First-principles data

At the HSE06+D3 level, phosphorus [C2/m] shows a computed band-gap energy of 2.72 eV. In the lab, P (black phosphorus (orthorhombic), Cmce) shows a band gap of 0.33 eV (4.4 K, scanning tunneling spectroscopy).
According to phonons alone in r²SCAN, at 300 K, Sr2Ni5Zn5 [Cmmm] (spin-orbit: if heavy) has an electron-phonon resistivity ρe-ph at room temperature of 20.42 uOhm cm and a r2SCAN electron mean free path at room temperature, including any spin-orbit correction of 8.4 nm.
According to r²SCAN, thorium germanate [I41/amd] has a D_calc of 7.07 g/cm3, an energy relative to the most stable decomposition products of -4 meV per atom and a cohesion energy of 6.51 eV/atom. Measurements on it find a density of 7.08 g/cm³ (zircon (β), directly measured density).
At the r²SCAN level, HgZn2S3 [Fdd2] (gap: own, wavelength: 589, thickness: 500) shows a computed blueshift of the optical absorption onset from the electronic band gap of 0.03 eV, a computed Kane energy at the minimum direct band gap of 5.52 eV, a real part of the complex refractive index at 589 nm of 2.76 and a birefringence at 589 nm of 0.041.